Calculated properties

Compound  Space group  Case  Method  Volume [Å³/atom]  experimental value
ordered Ga0.25Al0.75Sb0.25As0.75  R3m  uniaxial [1-100] strain of -3.6%  GFN1-xTB (tight binding)  22.8  -
CoIrNbRu  Pmmm  (001) biaxial strain, ε = -0.8%  HSE03+SOC  13.5  -
Ir5V3  Amm2  -  DFT (PBEsol)  13.5  -
SrAu2In5  C2/m  -  hybrid DFT (HSE06)  24.9  -
AgBiSr  I4_1md  under 1 GPa  hybrid DFT (HSE06)  31.1  AgBiSr (P63/mmc) at ambient pressure: volume = 29.10 Å³/atom (diffraction)
ZrSi3CGe3  Pmm2  -  hybrid DFT (HSE06)  19.6  -
ordered MgSe0.125S0.125Te0.75  Pm  uniaxial [010] strain of -1%  r2SCAN+D3(BJ)  30.5  -
B2NbRe  Amm2  -  DFT (r2SCAN)  10.6  -
Ge2S3Se  Pm  +1% biaxial strain in the (100) plane  DFT (LDA)  19.5  -
CuNb2OS5  P1  uniaxial [010] strain of +3%  DFT (r2SCAN)  21.6  -
Mg2ZrRh4Ge  P4/mmm  -  SevenNet-0 (machine-learned potential)  15.5  -
ε-Ti2N  P42/mnm  +0.75% uniaxial strain along [110]  hybrid DFT (HSE06)  12.1  unstrained Ti2N (P42/mnm): volume = 12.37 Å³/atom (diffraction)
BiIn4  P-3m1  uniaxial [1-100] strain of +1.6%  DFT (r2SCAN)  27.9  -
CrV3Zr2  R-3m  -  hybrid DFT (HSE06)  15.9  -
AgSe4Sr2Y  P2/m  under 2 GPa  PET-OMAD-S (machine-learned potential)  25.3  -
TiSi6C7  R3m  -  DFT (r2SCAN)  10.7  -